We ran r2SCAN on C15 HfCo2 in Fd-3m, #227 and found that its volume per atom is 13.6 Å³ per atom. When it is measured, the volume is 13.68 Å³/atom (diffraction).
When V2Sb in I4/mmm is calculated with r2SCAN, the ΔE_f is -0.07 eV atom⁻¹.
We ran r2SCAN on orthorhombic cobalt monophosphide (001) and found that its work function Φ is 5.12 eV.
We ran r²SCAN+rVV10 on ordered Tl3CdBr1.5Cl3.5 in Cm, #8 and found that its density ρ is 6.08 g/cm³, its decomposition energy ΔE_d (compound minus competing phases) is 40 meV atom⁻¹ and its E_coh is 2.87 eV atom⁻¹.
When AlWO4 (110) in P21/c, #14 is calculated with r²SCAN+U, the surface energy σ is 1.46 J/m².
We ran r²SCAN+rVV10 on UOTe in P4/nmm and found that its maximum local moment m_max is 1.77 μ_B, its saturation magnetic polarisation J_s is 0.39 T, its absolute spin polarisation at the Fermi level is 59 % and its FM stabilisation energy against the most favourable competing order is 5 meV per magnetic atom. Experimentally, it has an ordered moment of 2.1 μB (for U, neutron diffraction).
We ran r²SCAN+rVV10 on CaY14HfON15 in Imm2, #44 and found that its magnetic moment is 0.00 Bohr magnetons per atom.
When Li9Mo13O24 in C2/m, #12 is calculated with r²SCAN+U, the volume per atom is 10.8 Å³ per atom.
When MoAlB4 (0001) in P6/mmm, #191 (slab: large) is calculated with r2SCAN, the NH3 adsorption energy using the regularized-restored SCAN (r²SCAN) functional is -1.00 eV.
We ran r2SCAN on LiRuO2 (100) in C2/m, #12 and found that its surface energy σ is 0.95 J/m².
When Rb4MgO3 in P-1 is calculated with HSE06, the calculated bandgap energy is 3.58 eV.
We ran HSE06 on Y3SbSe3 in I4132, #214 and found that its calculated bandgap energy is 0.88 eV.
When the (130) surface of La2Au5Ge3 in Ibam is calculated with r2SCAN, the surface energy σ is 0.89 J/m².
When HfV2 (10-10) in P63/mmc, #194 is calculated with r2SCAN, the surface energy σ is 2.07 J/m².
We ran PBEsol on Hf6Ta3Sn4C6 (0001) in P-3m1, #164 and found that its work function Φ is 4.95 eV.
We ran r²SCAN+rVV10 on Tl2WO4 in P-1 and found that its ΔE_f is -1.76 eV atom⁻¹. Measurements on Tl2WO4 (phase not stated) find a formation enthalpy of -1159 kJ/mol (298 K).